First-principles data

[HSE06 hybrid DFT] BaCuSi2 in Cmcm: DOS within ~0.2 eV of EF = 0.329 states/eV per atom
[GAM] Hg5ZnS4Te2 in P3m1: volume per atom = 30.5 Å³/atom
[DFT (PBEsol)] monoclinic Hg2BeTe2Se in #8: average nearest-neighbor distance at the 4-coordinate Hg site = 2.727 angstrom
[r2SCAN meta-GGA] face-centered cubic Au, uniaxial strain ∥ [110]: +1.2%: DOS within ~0.2 eV of EF = 0.271 states/eV per atom, avg. Fermi velocity vF = 14.24 10⁵ m/s
[r2SCAN meta-GGA] cubic CdBa2SeO6 in #225 (remark: without LO-TO splitting): maximum zone-center phonon frequency (no LO-TO splitting) = 696 cm-1
[DFT (PBEsol)] NaCl in R3m: volume per atom = 29.3 Å³/atom [experiment: NaCl (Fm-3m): volume = 22.19 Å³/atom (diffraction)]
[SevenNet-0 (machine-learned potential)] CaIrO3-type Ga2O3: volume per atom = 9.6 Å³/atom [experiment: Ga2O3 (C2/m): volume = 10.44 Å³/atom (273 K, diffraction)]
[r²SCAN+D3(BJ)] triclinic C8H10N2O6 in #1, uniaxial strain ∥ [100]: -1.2%: d_max from H to its first coordination shell = 1.097 angstrom, average lateral strain = 0.483 %